When TiV3O8 [No. 12] is calculated with MS2, the net magnetization is 0.25 μB per atom. We ran PBEsol on IrCoAl2 [No. 123] and found that its net magnetization is 0.04 μB per atom. When Tl2FeNiO4 [No. 15] is calculated with r2SCAN, the net magnetization is 0.00 μB per atom. When hexagonal Fe2P (ferromagnetic) is calculated with vdW-DF-C09, the net magnetization is 0.93 μB per atom. In the lab, Fe2P (P-62m) shows a net moment of 0.98 μB/atom (by magnetisation measurements, on a single crystal). When Fe4STe3 [No. 107] (pressurized to 6 GPa) is calculated with PBE+D3(BJ), the net magnetization is 0.91 μB per atom. We ran PBE on Ba2LaFeO6 [No. 225] and found that its net magnetization is 0.30 μB per atom. When MnS [No. 194] is calculated with WC (remark: not the ground state), the net magnetization is 2.08 μB per atom. We ran PBEsol on Fe2O3 [No. 167] (-3% (0001) biaxial strain, out-of-plane dimension fixed) and found that its net magnetization is 0.40 μB per atom. As measured, unstrained Fe2O3 (α (hematite), R-3c) has a saturation moment per atom of 0.002 μB (in a saturating field, along perpendicular to [111], weak ferromagnetic moment of canted antiferromagnet). When Mn2Ga7Pb3 [No. 15] is calculated with PBE, the net magnetization is 0.42 μB per atom. We ran rev-vdW-DF2 on CuGe2Zn3O6 [P4mm] (on the lattice of CuGe2Sn3O6) and found that its net magnetization is 0.01 μB per atom. When La2FeScO6 [No. 123] is calculated with PBEsol, the net magnetization is 0.24 μB per atom. We ran PBEsol on a two-dimensional (2D) nanosheet of VMoO5 (uniaxial strain ε_yy = +1%, y in-plane and ⊥ shortest lattice vector) (remark: doubtful) and found that its net magnetization is 0.08 μB per atom. When MnVP2 [No. 164] is calculated with LDA, the net magnetization is 0.33 μB per atom. When CuMnO2 [P-1] is calculated with PBE, the net magnetization is 0.00 μB per atom. When NaCrSe2 [No. 166] (ε_biax = +1% in the (0001) plane) is calculated with PW91, the net magnetization is 0.75 μB per atom. When unstrained NaCrSe2 (R-3m) is measured, the saturation moment per atom is 0.75 μB (single crystal, in a saturating field, 2 K, SQUID magnetometry). We ran PBE+U on KNiVO4 [No. 148] and found that its net magnetization is 0.00 μB per atom. When spinel V3O4 (ε_biax = +2.4% in the (001) plane) is calculated with PBEsol, the net magnetization is 0.94 μB per atom. We ran LDA on CrMnP2S6 [C2] (+1.5% biaxial strain in the (001) plane) and found that its net magnetization is 0.70 μB per atom. We ran rSCAN on Mn5CuSe6 [No. 148] (remark: not the ground state) and found that its net magnetization is 1.98 μB per atom. When CrNbO4 [I-4m2] is calculated with r2SCAN, the net magnetization is 0.50 μB per atom. When MnFe2Au [No. 25] is calculated with LDA (remark: not the ground state), the net magnetization is 2.18 μB per atom. When Pb2TiMnO6 [No. 123] is calculated with PBE+U, the net magnetization is 0.31 μB per atom. We ran revTPSS on Mn2AuZn [No. 123] (remark: not the ground state) and found that its net magnetization is 1.95 μB per atom. We ran PBE on CrP [No. 139] and found that its net magnetization is 0.00 μB per atom.